First-principles data

We ran derived from displacements and Berry phases for the dielectric response (r²SCAN+U) on Li<sub>4</sub>Mn<sub>3</sub>Fe(BO<sub>3</sub>)<sub>4</sub> (P1) and found that its average frequency ω<sub>avg</sub> of the polar lattice vibrations is 260 cm⁻¹.
When a TiW<sub>7</sub>(310) slab (Im-3m) is calculated with DFT (r2SCAN), the surface energy γ is 3.87 J/m2.
We ran DFT (r2SCAN) on double perovskite IrO6Sr2Zn (P2_1/c) and found that its theoretical density is 7.08 g/cm³, its energy relative to competing phases is -29 meV atom⁻¹ and its cohesive energy is 4.91 eV/atom.
We ran Eliashberg theory (on r²SCAN's linear response, with PBEsol's spin-orbit correction) on Ta<sub>2</sub>Cr<sub>3</sub>Si (P6<sub>3</sub>/mmc) and found that its electronic heat capacity coefficient calculated with r2SCAN, after any correction for spin-orbit interaction is 5.02 mJ/(mol K²), its r2SCAN superconducting critical temperature from the anisotropic Eliashberg equations with any spin–orbit coupling (SOC) correction applied is 0.0 K, its dimensionless e-ph coupling constant is 0.18, its isotropic Eliashberg T<sub>c</sub> (r2SCAN, SOC-corrected where applicable) is 0.0 K, its λ⟨ω²⟩ (r2SCAN, with any SOC correction) is 164 meV² and its ω<sub>ln</sub> is 25.3 meV.
We ran DFT (r2SCAN) on RbCuHfSe3 (P21/m) and found that its formation energy is -1.30 eV/atom.
We ran DFT (r2SCAN) on Ti<sub>2</sub>BC (Cmcm) and found that its cell volume per atom is 10.6 A^3/atom.
We ran DFT (r2SCAN) on YCu<sub>4</sub>Zn<sub>4</sub>Ga<sub>4</sub> (I4/mmm) and found that its cell volume per atom is 14.5 A^3/atom.
When BaMg<sub>11</sub>Au (C2/m) is calculated with DFT (r2SCAN), the magnetic moment per atom is 0.00 μ_B/atom.
We ran hybrid DFT (HSE06) on BeCdGe<sub>2</sub>P<sub>4</sub> (I-4) and found that its κ<sub>L</sub> along a at 300 K (HSE06, BTE) is 22.62 W/(m·K), its lattice contribution to the thermal conductivity along b at 300 K (Boltzmann transport, HSE06 hybrid functional) is 22.62 W/(m·K), its lattice part of the thermal conductivity parallel to c at 300 K (Boltzmann transport theory, HSE06 hybrid DFT) is 19.40 W/(m·K), its Λ at κ<sub>cum</sub>/κ<sub>L</sub> = 0.5 (HSE06 phonon BTE, 300 K) is 383.8 nm, its average isotopically pure lattice thermal conductivity at 300 K (BTE, HSE06) is 23.45 W/(m·K) and its relative contribution of four-phonon processes to the scattering of heat-carrying modes at 300 K, from the Boltzmann transport equation with HSE06 is 6.7 %.
When a ScHf<sub>2</sub>Sb(010) slab (Cmcm) is calculated with DFT (r2SCAN), the surface energy γ is 0.93 J/m2.
We ran DFT (r2SCAN) on α-Sr2VO4 (I4/mmm) and found that its polarization contrast in reflectance at 633 nm is 6 points, its mean interband contribution to Im ε between 800 and 2500 nm is 0.1, its ⟨σ<sub>abs</sub>⟩/V over the 700–1350 nm band for a small sphere in H₂O is 9.5 μm² per μm³ and its ⟨σ<sub>abs</sub>⟩/V over the 400–700 nm band for a small sphere in H₂O is 3.7 μm² per μm³.
When Cu3Au-type Zr<sub>3</sub>In is calculated with isotropic Eliashberg theory in PBEsol, the superconducting critical temperature T<sub>c</sub> from the isotropic Eliashberg equations is 0.2 K.
When Ba3BiBO3 (P63/mmc) is calculated with r²SCAN+rVV10, the κ<sub>ph</sub>,a (300 K, r2SCAN BTE) is 1.89 W/(m·K), the lattice thermal conductivity along the b axis at 300 K (BTE, r2SCAN) is 1.89 W/(m·K), the c-axis lattice thermal conductivity at 300 K from the Boltzmann transport equation with r2SCAN is 1.71 W/(m·K), the phonon MFP at 50% of cumulative κ<sub>L</sub> at 300 K from the Boltzmann transport equation with r2SCAN is 28.2 nm, the κ<sub>L</sub> (avg., isotopically pure, 300 K, r2SCAN-BTE) is 1.88 W/(m·K) and the 4ph scattering rate Γ<sub>4ph</sub> normalised by the total rate for heat-carrying modes at 300 K (BTE with r2SCAN force constants) is 9.5 %.
When the (110) surface of CdSnAsP (Cc) is calculated with DFT (r2SCAN), the surface energy γ is 0.73 J/m2.
When Ni<sub>2</sub>IO<sub>6</sub> (C2) is calculated with r²SCAN+U, Reuss's bound at 300 K, the Reuss-averaged bulk modulus at 300 K from r2SCAN with a Hubbard U correction is 130.3 GPa.
When a SrPd<sub>3</sub>P<sub>2</sub>(001) slab (C2/m) is calculated with DFT (r2SCAN), the surface energy γ is 0.98 J/m2.
When Ca<sub>6</sub>AlCr<sub>3</sub>Si<sub>6</sub>O<sub>24</sub> (C2/c) is calculated with Boltzmann equation in r²SCAN+U, the wave-like tunneling fraction of the lattice thermal conductivity at 300 K from the Boltzmann transport equation with r2SCAN+U is 10.99 % and the mean phonon Γ/ω (r2SCAN+U, 300 K) is 0.9 %.
When CuBSeS (Cc) is calculated with perturbation theory (r²SCAN), the high-frequency dielectric constant ε<sub>∞</sub> used in the AMSET calculation is 8.4.
We ran DFT (r2SCAN) on a cubic barium titanate(211) slab and found that its surface energy γ is 0.93 J/m2.
Measurements on GdCo5 (P6/mmm) find a volume of 14.12 Å³/atom (diffraction). When CaCu5-type GdCo<sub>5</sub> is calculated with DFT (r2SCAN), the cell volume per atom is 13.9 A^3/atom.
When Li<sub>2</sub>SrSiO<sub>4</sub> (lithium strontium orthosilicate) (P3<sub>1</sub>21) is calculated with r²SCAN+rVV10, the magnetic moment per atom is 0.00 μ_B/atom.
When Nd<sub>5</sub>Pd<sub>2</sub>O<sub>12</sub> (C2/m) is calculated with DFT (r2SCAN), the formation energy is -2.60 eV/atom.
We ran DFT (r2SCAN) on a TlAs(10-10) slab (P6<sub>3</sub>mc) and found that its surface energy γ is 0.30 J/m2.
We ran hybrid DFT (HSE06) on LuScN<sub>2</sub> (R-3m) and found that its formation energy is -1.94 eV/atom.